Y₂SbTe (No. 160) by rSCAN → formation energy from the elements -1.5 eV/atom
Rb₃GaH₆ (No. 225) by DFT (PBEsol) (remark: without LO-TO splitting) → highest optical phonon frequency at Γ 1517 1/cm
IrSnSe4 (C2/m) by optB86b-vdW (remark: doubtful: it includes the strain energy of another functional's geometry) → formation energy from the elements -0.3 eV/atom
ordered Cd₀.₂Zn₀.₈Se (No. 160) by HSE06 hybrid DFT → calculated band gap Eg 1.9 eV [experiment: Cd0.2Zn0.8Se (alloy, zincblende, F-43m): band gap 2.37 eV (film, 300 K, spectroscopic ellipsometry)]
Cu4ZnAl (C2/m), -0.75% biaxial strain in the (100) plane by BEEF-vdW → atomic volume 13 Å³/atom
Ba3Zn3SbAs2H3 (R3) by r2SCAN meta-GGA → directional harmonic mean hole mass ⟨1/mh*⟩⁻¹ 1.203 m0
Zr2CdN (Cmcm) by HSE06 hybrid DFT → formation energy from the elements -1.1 eV/atom
Sc₄Ga₃Si₅ (No. 8) by vdW-DF3-opt2 → formation energy from the elements -0.5 eV/atom
Sr2WO5 (C2/c), +2.4% biaxial strain in the (001) plane by PET-OMAD-S (machine-learned potential) → ω_max(Γ) of the simulation cell 918.3 1/cm, strain energy 7.476 meV atom⁻¹, mean in-plane normal stress in the tension-positive convention 2.791 GPa
HfIrGe₂ (No. 129) by r2SCAN meta-GGA → DOS within ~0.2 eV of EF 0.330 states/eV per atom
IrNiCu (No. 107), external pressure of 5 GPa by HSE06 hybrid DFT → calculated band gap Eg 0.0 eV
NbWC (No. 129) by mBEEF → atomic volume 13 Å³/atom
ordered Ge₀.₅Si₀.₅O₂ (No. 20) by DFT (PBEsol) → atomic volume 15 Å³/atom
BaSBr (Immm) by DFT (PBEsol) → CBM effective mass 0.85 m0
ScGaN2 (R-3m) by GW (G0W0 from HSE06) → calculated minimum direct band gap 4.392 eV
CrB₂ (No. 166) by HSE06 hybrid DFT → lowest zone-center optical phonon frequency (negative if imaginary) 288.1 1/cm
HfZr3Ga4Sb4 (I4mm) by DFT-LDA → DOS within ~0.4 eV of EF 0.645 states/eV per atom
In2GaP2Sb (I-4m2), at 2 GPa by r2SCAN meta-GGA → unit cell dimension a 4.172 Å, cell parameter along the c axis 17.81 Å, ρ_calc 5.176 g/cm^3, nearest-neighbor distance averaged over all atoms 2.514 Å, min. Sb–1NN distance 2.736 Å, maximum first-shell Sb–neighbour separation r_max 2.736 Å
Na₂CdF₆ (No. 225) by HSE06 hybrid DFT → lowest zone-center optical phonon frequency (negative if imaginary) -224.3 1/cm
BaCaPF (No. 129) by BEEF-vdW (remark: doubtful) → directional harmonic mean hole mass ⟨1/mh*⟩⁻¹ 1.714 m0
ordered W₀.₂₅Mo₀.₇₅Te₂ (No. 44), +3% biaxial strain parallel to (010) by rVV10 → calculated minimum direct band gap 0.702 eV
Mn₂Fe₇ (No. 162) by DFT-LDA (remark: not the ground state; doubtful: it includes the strain energy of another functional's geometry) → formation energy from the elements -0.1 eV/atom
ordered In₀.₅Ga₀.₅Ni (No. 123) by vdW-DF2 → elastic stiffness constant C13 67.80 GPa, elastic stiffness constant C33 116.4 GPa, elastic stiffness constant C44 21.12 GPa, unscreened plasma energy averaged over polarisation directions 5.960 eV, ħω_p,ab 6.218 eV, c-axis Drude plasma frequency 5.407 eV
Cs₂MnF₂Cl₄ (No. 139) by HSE06 hybrid DFT → highest spin moment of any atom 2.833 μ_B
Cu₂Se (No. 224) by optB88-vdW → lowest zone-center optical phonon frequency (negative if imaginary) -35.89 1/cm
Ti₄W (No. 166) by HSE06 hybrid DFT (remark: without LO-TO splitting) → highest optical phonon frequency at Γ 272 1/cm
NaAgCdPbO₄ (No. 82) by SevenNet-l3i5 (machine-learned potential) → atomic volume 18 Å³/atom
CaMnF₆ (No. 148) by DFT (PBEsol) (remark: doubtful: two programs disagree under PBEsol) → atomic volume 15 Å³/atom
YPt₅Al₂ (No. 139) by DFT (PBEsol) → B0 196 GPa
ordered VCoSi₀.₂₅Ge₀.₇₅ (No. 215), external pressure of 8 GPa by DFT (PBEsol) → lowest zone-center optical phonon frequency (negative if imaginary) 157.7 1/cm
PtCoZnGa (F-43m) by HSE06 hybrid DFT (remark: not the ground state) → magnetization M 0.4 Bohr magnetons per atom
PtVTe3S (P3m1) by r2SCAN+D3(BJ) (remark: without LO-TO splitting) → highest optical phonon frequency at Γ 237 1/cm